DFT results

1. w-boron nitride (P63mc), under +2.25% shear between [1-100] and [11-20]: non-SCC DFTB (tight binding) (remark: without LO-TO splitting) maximum zone-center phonon frequency (no LO-TO splitting) 966 cm-1; vs measured: unstrained BN (hexagonal, AA' stacking, P63/mmc): highest zone-centre phonon 1367 cm⁻¹ (infrared spectroscopy)